How well do first-principles methods describe double perovskite NaSm2IrO6?

Volume
- calculated, r2SCAN: 12.61 Å³/atom
- measured: 12.66 Å³/atom (294 K, diffraction)